Computed values

1. MnZrN2 [Pnma]: HSE06 calculated direct band gap 2.04 eV, calculated band gap in the presence of spin-orbit coupling 1.85 eV, density 5.41 g/cm³, decomposition energy (negative if stable) -45 meV per atom
2. Th2SiTe2 [R-3m]: HSE06 calculated direct band gap 0.41 eV
3. Na₆O(SeO₄)₂ [Fm3̄m]: HSE06 calculated direct band gap 3.27 eV
4. Li₂GaAlGe₂ [P4̄m2]: r2SCAN calculated direct band gap 0.45 eV
5. ThZrO4 [P21]: HSEsol calculated direct band gap 5.76 eV, density 8.36 g/cm³, decomposition energy (negative if stable) 116 meV per atom
6. CdZnSeS [Pna2₁]: HSE06 calculated direct band gap 2.25 eV, calculated band gap in the presence of spin-orbit coupling 2.18 eV; vs lab value: Cd0.5Zn0.5S0.5Se0.5 (wurtzite, P63mc): band gap 2.43 eV (film, 300 K, optical transmission)
7. SnGeS₄ [Pban]: HSE06 calculated direct band gap 2.26 eV
8. NaInAl₂Se₄ [I422]: HSE06 calculated direct band gap 2.23 eV
9. Hg₂TeSe [Pmn2₁]: HSE06 calculated direct band gap 1.74 eV
10. TlPb₃HfNb₃O₁₃ [R3]: HSE06 calculated direct band gap 3.33 eV, calculated band gap in the presence of spin-orbit coupling 2.65 eV
11. Ba₃PtZrSe₄S₂ [Cc]: HSE06 calculated direct band gap 2.36 eV
12. HfGe₂N₄ [P4₁22]: r2SCAN calculated direct band gap 0.91 eV
13. CrNbO₄ [P4̄2₁m]: HSE06 calculated direct band gap 3.67 eV; vs lab value: CrNbO4 (alloy, P42/mnm): band gap 2.39 eV (UV-vis diffuse reflectance)
14. HfTiS₆ [Pm]: HSE06 calculated direct band gap 1.50 eV, calculated band gap in the presence of spin-orbit coupling 1.46 eV
15. K₄MgCrMo₂O₁₂ [P3̄]: HSE06 calculated direct band gap 3.84 eV
16. Mn(OH)F [P3̄m1]: r2SCAN+U+rVV10 calculated direct band gap 2.60 eV